{"compound": "monoclinic tungsten dioxide", "method": "LAK", "ΔHf [eV atom⁻¹]": -2.12, "experimental value": "formation enthalpy -589.5 kJ/mol (monoclinic, 298 K)"}
{"compound": "marcasite-type ruthenium diarsenide", "space_group": "#58", "system": "r2SCAN-optimized structure", "method": "evGW0", "calculated smallest direct gap [eV]": 1.15}
{"compound": "lead tetraborate", "space_group": "#31", "method": "HSE06", "cell parameter a [Å]": 10.859, "lattice parameter b [Å]": 4.455, "experimental value": "a = 10.86, b = 4.463, c = 4.251 Å (293 K, diffraction, on the paper's own axes)"}
{"compound": "CsBa2SnS4Cl", "space_group": "P21/c", "method": "BLYP", "ΔHf [eV atom⁻¹]": -1.63}
{"compound": "Ta4AlC3 MAX phase", "method": "PBEsol, at 300 K with vibrations, on the crystal relaxed again in that", "volume [Å3/atom]": 12.7, "experimental value": "volume 12.64 Å³/atom (293 K, diffraction)"}
{"compound": "monoclinic CaSi2O5", "method": "BLYP", "isotropic shear modulus [GPa]": 78.6, "Young's modulus (isotropic average) [GPa]": 202, "isotropic Poisson's ratio": 0.284, "stiffness matrix element C11 [GPa]": 226, "stiffness matrix element C12 [GPa]": 82.2, "stiffness matrix element C13 [GPa]": 80.8}
{"compound": "strontium thiogallate", "space_group": "#70", "method": "r2SCAN0", "static dielectric constant ε0": 8.2, "experimental value": "static permittivity 14 (orthorhombic)"}
{"compound": "Ga4SnSe7", "space_group": "#7", "method": "RPBE", "volume [Å3/atom]": 30.2, "experimental value": "volume 26.25 Å³/atom (293 K, diffraction)"}
{"compound": "lacunar spinel GaMo4S8", "space_group": "#216", "method": "vdW-DF2", "net magnetic moment μ [μB per atom]": 0.08}
{"compound": "rhombohedral cesium germanium chloride", "system": "structure from r2SCAN with the rVV10 vdW correction", "method": "DD-r2SCANH with spin-orbit coupling", "calculated energy gap [eV]": 3.22}
{"compound": "YbPO4", "space_group": "I41/amd", "method": "HSE06", "cell parameter a [Å]": 6.855, "c lattice constant [Å]": 5.962, "experimental value": "a = 6.809, c = 5.964 Å (diffraction)"}
{"compound": "Pt2B", "space_group": "#194", "method": "PET-MAD (a learned potential that was trained on r2SCAN), at its own relaxed structure and not DFT's", "volume [Å3/atom]": 12.8}